RbBiSe$_{2}$ in R$\bar{3}$m
functional: r2SCAN+rVV10
average volume per atom: 31.6 Å³ per atom

ScTiAs in I4/mmm, (001) surface
functional: r2SCAN
work function Φ: 2.54 eV

(111) Ag$_{2}$BeSnSe$_{4}$ surface in I$\bar{4}$2m
functional: r2SCAN+rVV10
remark: may be polar
surface energy σ: 0.51 J m-2

CsCl-type LaZn in Pm$\bar{3}$m
functional: r2SCAN
average volume per atom: 26.4 Å³ per atom
expt.: volume = 26.37 Å³/atom (diffraction)

Sc$_{3}$TiO$_{6}$ in R$\bar{3}$
functional: r2SCAN
average volume per atom: 11.7 Å³ per atom

Co$_{3}$CuAl$_{4}$ in P4/mmm
functional: r2SCAN
largest atomic magnetic moment: 0.68 μB
μ$_{0M}$: 0.00 T
magnitude of the spin polarisation of the Fermi-level density of states: 0.00 %

LiZr3Te6 in P-3m1
functional: optB86b-vdW
degree of elongation of the equilibrium particle shape: 1
particle flatness (Wulff model): 2.54
Wulff area ratio A$_{hkl}$/A$_{total}$ for the dominant form: 52 %
surface energy weighted by Wulff facet area fractions: 0.41 J m-2
ΔE$_{f}$ (5 nm particle): -0.830 eV/atom
Wulff shape sphericity Ψ: 0.79

Hf5Sn2 in Cmcm
functional: r2SCAN
bulk elastic modulus: 112 GPa

(10$\bar{1}$7) CaGa$_{2}$Sb$_{2}$ surface in R$\bar{3}$m
functional: r2SCAN
surface energy σ: 0.56 J m-2

Li$_{5}$BrCl$_{4}$ in R$\bar{3}$m
functional: r2SCAN
magnetization M: 0.00 μ_B/atom

Ca$_{26}$MnF$_{54}$ in Fm$\bar{3}$m
functional: r2SCAN
remark: the magnetic order is undecided
magnetization M: 0.06 μ_B/atom

(010) Ti$_{4}$TaIr surface in C2/m
functional: r2SCAN
remark: on (010), with the saddle 1.00 eV below the gas
ΔE‡_diss from H$_{2}$O(g) (r²SCAN): 0.00 eV

monoclinic CZGeS in No. 7
functional: r2SCAN
magnetization M: 0.00 μ_B/atom

ScGeTe3 in R-3
functional: HSE06
calculated band gap E$_{g}$: 1.10 eV

(102) DyRhZn surface in Pnma, slab: large
functional: r2SCAN
E$_{ad}$ of S using r²SCAN: -3.205 eV

Ca16Cr15TeO48 in P-1
functional: r2SCAN+U
remark: the magnetic order is undecided
magnetization M: 0.30 μ_B/atom

Sc$_{5}$Hf$_{3}$N$_{8}$ in R$\bar{3}$m
functional: r2SCAN, at 300 K with vibrations
vibrationally corrected r²SCAN volume at 300 K: 11.54 Å³ per atom

Mg$_{2}$Sn$_{3}$O$_{8}$ in P6$_{3}$mc
functional: HSE06
calculated band gap E$_{g}$: 4.02 eV

MnIr2 in I41/amd
functional: r2SCAN
average volume per atom: 13.8 Å³ per atom

HfNb$_{2}$C$_{3}$ in C2/m
functional: r2SCAN
bulk elastic modulus: 291 GPa

monoclinic potassium hexafluoroyttrate
functional: HSEsol
formation energy per atom: -3.48 eV/atom

(11$\bar{2}$0) Hf$_{3}$O surface in R$\bar{3}$c
functional: r2SCAN
work function Φ: 3.76 eV

pyrochlore cadmium pyrotantalate
functional: r2SCAN, harmonic
lowest Γ-point optical phonon frequency (r2SCAN, negative if imaginary): 42 cm⁻¹
highest zone-centre mode frequency from r²SCAN, neglecting LO–TO splitting: 921 cm⁻¹
ω$_{min}$ at cell-doubling q-points (r2SCAN, negative if imaginary): 33 cm⁻¹
max. imag. phonon freq. (r2SCAN, listed as negative, 0 if none): 0 cm⁻¹
highest lattice vibrational frequency from the r2SCAN meta-GGA: 927 cm⁻¹
mean phonon wavenumber at the r²SCAN level: 316 cm⁻¹

Ca$_{3}$In$_{2}$As$_{4}$ in Pnnm
functional: r2SCAN
formation energy per atom: -1.04 eV/atom